{"formula": "RbCsH2", "sg": "P4/mmm", "xc": "PET-OMAD-S (machine-learned potential)", "incompressibility [GPa]": 13}
{"formula": "AlRuTi2", "sg": "Fm-3m", "xc": "PBEsol", "incompressibility [GPa]": 171}
{"formula": "AlB2-type ZrB2", "sg": "P6/mmm", "case": "at 5 GPa", "xc": "PBEsol", "incompressibility [GPa]": 270, "lab value": "ZrB2 (P6/mmm) at ambient pressure: bulk modulus = 218 GPa"}
{"formula": "Hf3SiN4", "sg": "Pm-3m", "xc": "PET-OMat-S (machine-learned potential)", "incompressibility [GPa]": 220}
{"formula": "Hg3CdS4", "sg": "Cm", "xc": "PBEsol", "incompressibility [GPa]": 60}
{"formula": "A15 IrV3", "sg": "Pm-3n", "xc": "PET-OMAD-S (machine-learned potential)", "incompressibility [GPa]": 235}
{"formula": "zinc-blende boron arsenide", "xc": "PBEsol", "incompressibility [GPa]": 141, "lab value": "bulk modulus = 148 GPa (zinc blende)"}
{"formula": "MgSrGe", "sg": "P-6m2", "xc": "PET-OMat-S (machine-learned potential)", "incompressibility [GPa]": 32}